{"compound": "Cr2 F6 Fe2 O3", "space_group": "R3̄c", "method": "r2SCAN+U", "mean atomic volume [Å3/atom]": 12.1}
{"compound": "intermetallic FeCoIr₂", "space_group": "P2/m", "method": "DFT (r2SCAN)", "mean atomic volume [Å3/atom]": 13.1}
{"compound": "cesium europium zinc oxide CsEuZnO₃", "space_group": "Cmcm", "method": "DFT (r2SCAN)", "mean atomic volume [Å3/atom]": 18.8}
{"compound": "Si9O16(OH)4", "space_group": "C2", "method": "r2SCAN+rVV10", "mean atomic volume [Å3/atom]": 11.8}
{"compound": "rubidium aluminum fluoride RbAlF₄", "space_group": "P6̄2m", "method": "r2SCAN+rVV10", "mean atomic volume [Å3/atom]": 14.2, "experiment": "RbAlF4 (P4/mbm): volume = 13.75 Å³/atom (diffraction)"}
{"compound": "BaMn2AsO6", "space_group": "Cm", "method": "DFT (r2SCAN)", "mean atomic volume [Å3/atom]": 12.7}
{"compound": "Ba2NdMoO6", "space_group": "I4/m", "method": "DFT (PBE)", "mean atomic volume [Å3/atom]": 15.8, "experiment": "Ba2NdMoO6 (P-1): volume = 15.36 Å³/atom (diffraction)"}
{"compound": "Ca2Pd4GeSb", "space_group": "Pmn21", "method": "DFT (PBEsol)", "mean atomic volume [Å3/atom]": 19.3}
{"compound": "LaI3", "space_group": "P21/m", "method": "DFT (r2SCAN)", "mean atomic volume [Å3/atom]": 44.7}
{"compound": "HgThF6", "space_group": "P-6m2", "method": "DFT (r2SCAN)", "mean atomic volume [Å3/atom]": 13.1}
{"compound": "uranium iridium germanide UIrGe₂", "space_group": "Immm", "method": "DFT (r2SCAN)", "mean atomic volume [Å3/atom]": 19.3}
{"compound": "Ge1 La1 Mn2 Si1", "space_group": "I4mm", "method": "DFT (r2SCAN)", "mean atomic volume [Å3/atom]": 19.1}
{"compound": "Ag2 S5 Te2", "space_group": "P1", "system": "spin polarisation off", "method": "DFT (PBE)", "mean atomic volume [Å3/atom]": 28.9}
{"compound": "alpha-Al₂O₃", "space_group": "R3̄c", "method": "r2SCAN0", "mean atomic volume [Å3/atom]": 8.3, "experiment": "volume = 8.47 Å³/atom (diffraction)"}
{"compound": "La2Ni9Sb", "space_group": "Cmmm", "method": "DFT (r2SCAN)", "mean atomic volume [Å3/atom]": 14.8}
{"compound": "B5 C1 Hf2 Sc1", "space_group": "Amm2", "method": "DFT (r2SCAN)", "mean atomic volume [Å3/atom]": 9.6}